## B2 TmMg (space group Pm-3m)
r²SCAN results
volume per atom: 26.3 Å3/atom
measured: volume = 26.24 Å³/atom (diffraction)